First-principles data

compound; space group; system; theory; atomic volume [Å³ per atom]; experiment
PtNiSi2; P4mm, #99; +2% uniaxial strain along [100]; r2SCAN; 13.1; -
InGa2As3; P3m1, #156; -; PET-MAD-S 1.6+D3(BJ) (machine-learned potential); 24.3; -
orthorhombic Ta3N5; -; -; PET-MAD-S 1.6+D3(BJ) (machine-learned potential); 12.7; volume = 12.73 Å³/atom (diffraction)
RuCo2NiSi8; Cm, #8; +2% uniaxial strain along [001]; GFN1-xTB (tight binding); 14.8; -
Hg2Zn4Se5Te; P3m1; -; PBEsol; 25.4; -
ZrTi5N6; C2/m, #12; +1.5% uniaxial strain along [100]; GFN1-xTB (tight binding); 9.3; -
GaAl2As2Sb; P3m1, #156; -; r2SCAN; 25.0; -
FePt; R-3m; -; PBEsol; 13.6; FePt (P4/mmm): volume = 13.80 Å³/atom (diffraction)
GeAs2S2Te2; I-4m2, #119; -; PBE; 23.9; -
Ge3SnTe4; P4/mmm, #123; -; PBE; 28.7; -
GeSn5; I-4m2, #119; at 1 GPa; MACE-MPA-0 (machine-learned potential); 32.6; -
In2NBr; P-6m2, #187; -; LDA; 24.7; -
Cr2Sb2Al2O9; Pbam, #55; -; PBE+U; 12.9; -
cobalt pentlandite (Co9S8); -; -; MACE-MPA-0 (machine-learned potential); 13.9; volume = 14.39 Å³/atom (diffraction)
B6N5Sb; Amm2, #38; -; PBE+D3(BJ); 10.4; -
W2Ni; Fm-3m, #225; -; PBEsol; 15.5; -